{"compound": "fluorite-type PtGa2", "space_group": "No. 225", "method": "PET-OMat-S (machine-learned potential)", "remark": "without LO-TO splitting", "highest optical phonon frequency at Γ [cm^-1]": 151}
{"compound": "BaAl2HfO6", "space_group": "P4/mmm", "method": "MACE-MPA-0 (machine-learned potential)", "heat of formation [eV atom⁻¹]": -2.97}
{"compound": "RbLiSO", "space_group": "No. 156", "method": "PBE", "heat of formation [eV atom⁻¹]": -0.97}
{"compound": "Ta2O5", "space_group": "No. 25", "system": "-1% biaxial strain in the (001) plane", "method": "PBE", "computed direct band gap [eV]": 2.718, "experiment": "unstrained Ta2O5 (Amm2): band gap 4.0 eV (powder, diffuse reflectance)"}
{"compound": "KScHf2O6", "space_group": "No. 38", "system": "at 2.5 GPa", "method": "PET-MAD-S 1.6 (machine-learned potential)", "volume [A^3/atom]": 13.5}
{"compound": "GeSi5N8", "space_group": "Pm", "system": "+2% uniaxial strain along [010], other dimensions held", "method": "r²SCAN", "computed band gap [eV]": 4.34}
{"compound": "Fe4PtNi2", "space_group": "R-3m", "method": "PBE", "volume [A^3/atom]": 12.5}
{"compound": "Si2CGe", "space_group": "No. 122", "system": "-0.75% biaxial strain in the (100) plane", "method": "PET-OMat-S (machine-learned potential)", "remark": "without LO-TO splitting", "highest optical phonon frequency at Γ [cm^-1]": 695}
{"compound": "h-BN-type MgO", "system": "+1.5% uniaxial strain along [0001]", "method": "LDA", "computed direct band gap [eV]": 3.428, "experiment": "unstrained MgO (rock-salt, Fm-3m): band gap 8.0 eV (approximate value)"}
{"compound": "Nb12Pt2AgAl", "space_group": "No. 10", "method": "MACE-MPA-0 (machine-learned potential)", "remark": "without LO-TO splitting", "highest optical phonon frequency at Γ [cm^-1]": 252}
{"compound": "TaNbP2", "space_group": "No. 44", "system": "-1% uniaxial strain along [100]", "method": "MACE-MPA-0 (machine-learned potential)", "remark": "without LO-TO splitting", "highest optical phonon frequency at Γ [cm^-1]": 311}
{"compound": "Nb4TiCN4", "space_group": "R3m", "method": "PET-OMat-S (machine-learned potential)", "volume [A^3/atom]": 10.9}
{"compound": "La2YAlO6", "space_group": "P4/mmm", "method": "MACE-MPA-0 (machine-learned potential)", "remark": "without LO-TO splitting", "highest optical phonon frequency at Γ [cm^-1]": 795}
{"compound": "TiHfCN", "space_group": "No. 160", "system": "+1% uniaxial strain along [11-20], other dimensions held", "method": "PET-MAD-S 1.6 (machine-learned potential)", "strain-induced change in total energy [meV per atom]": 1.465, "uniaxial tensile stress (negative in compression) [GPa]": 4.352}
{"compound": "PtRhCo2", "space_group": "No. 10", "method": "MACE-MPA-0 (machine-learned potential)", "volume [A^3/atom]": 13.7}
{"compound": "InF3", "space_group": "No. 167", "method": "PET-MAD-S 1.6 (machine-learned potential)", "lowest zone-center optical phonon frequency (negative if imaginary) [cm^-1]": 118.5}
{"compound": "LiZnF3", "space_group": "No. 62", "method": "PBE", "volume [A^3/atom]": 10.8}
{"compound": "InGaN2", "space_group": "No. 156", "method": "PET-OMAD-S (machine-learned potential)", "lowest zone-center optical phonon frequency (negative if imaginary) [cm^-1]": 100.5}
{"compound": "Al2Sn2O7", "space_group": "C2/m", "method": "PBEsol", "remark": "doubtful: it relaxed to a cell whose proportions differ from the given one's by over 8%", "heat of formation [eV atom⁻¹]": -2.06}
{"compound": "HfZr2TaN4", "space_group": "No. 156", "system": "-1% biaxial strain in the (0001) plane", "method": "PET-OMAD-S (machine-learned potential)", "strain-induced change in total energy [meV per atom]": 3.803, "half-trace of the in-plane stress tensor (compression negative) [GPa]": -5.284}
{"compound": "La2ScInO6", "space_group": "No. 14", "system": "+2.25% shear strain between [010] and [001]", "method": "PBE", "strain-induced change in total energy [meV per atom]": 1.410, "shear component of the stress tensor [GPa]": 1.438}
{"compound": "δ-MoN", "space_group": "No. 186", "system": "+0.75% uniaxial strain along [0001]", "method": "PBE", "cell length a [Å]": 5.732, "cell parameter along the c axis [Å]": 5.715, "density ρ [g/cm3]": 8.983, "mean distance to the closest neighbouring atom [Å]": 2.153, "smallest first-neighbour distance of nitrogen [Å]": 2.137, "distance from nitrogen to the furthest atom in its first coordination sphere [Å]": 2.235, "experiment": "unstrained MoN (P63mc): a = 5.737, c = 5.619 Å (diffraction); unstrained MoN (phase not stated): density 9180 kg/m³"}
{"compound": "CuRuPCl", "space_group": "Pmm2", "method": "MACE-MPA-0 (machine-learned potential)", "remark": "doubtful: it includes the strain energy of another functional's geometry", "heat of formation [eV atom⁻¹]": -0.03}
{"compound": "WMoS3Se", "space_group": "No. 156", "method": "PBEsol0", "computed band gap [eV]": 1.93}